Simulation summary

Within rigid-ion Morse (force field), Mg2TiSiO6 (R3) (under uniaxial strain of +2% in the [0001] direction) (remark: without LO-TO splitting) is found to have a maximum zone-center phonon frequency (no LO-TO splitting) of 842 cm⁻¹.
Within PBEsol, ZnSe (F-43m) (using the ZnS cell parameters) (remark: without LO-TO splitting) is found to have a maximum zone-center phonon frequency (no LO-TO splitting) of 269 cm⁻¹. In the lab, unstrained ZnSe (zinc blende, F-43m) shows a highest zone-centre phonon of 205 cm⁻¹ (powder, 300 K, Raman scattering).
Within AM05, an isolated sheet of WSSe (remark: without LO-TO splitting) is found to have a maximum zone-center phonon frequency (no LO-TO splitting) of 417 cm⁻¹.
TiSnS2Se2 (P3m1) was studied in MACE-MPA-0+D3(BJ) (machine-learned potential) (remark: without LO-TO splitting), where its maximum zone-center phonon frequency (no LO-TO splitting) equals 328 cm⁻¹.
Within AM05, SrGeN2 (P4/nmm) (remark: without LO-TO splitting) is found to have a maximum zone-center phonon frequency (no LO-TO splitting) of 731 cm⁻¹.
MnFe2 (Fmmm) was studied in PET-OMat-S (machine-learned potential) (remark: without LO-TO splitting), where its maximum zone-center phonon frequency (no LO-TO splitting) equals 279 cm⁻¹.
Within MACE-MPA-0 (machine-learned potential), KNbO3 (Pm-3m) (biaxially strained by -1% in the (001) plane) (remark: without LO-TO splitting) is found to have a maximum zone-center phonon frequency (no LO-TO splitting) of 469 cm⁻¹. When unstrained KNbO3 (cubic, Pm-3m) is measured, the highest zone-centre phonon is 826 cm⁻¹ (710 K, LO3 mode, IR reflectance).
Within PET-MAD-S 1.6 (machine-learned potential), Pb3Si3N8 (Pm) (remark: without LO-TO splitting) is found to have a maximum zone-center phonon frequency (no LO-TO splitting) of 1009 cm⁻¹.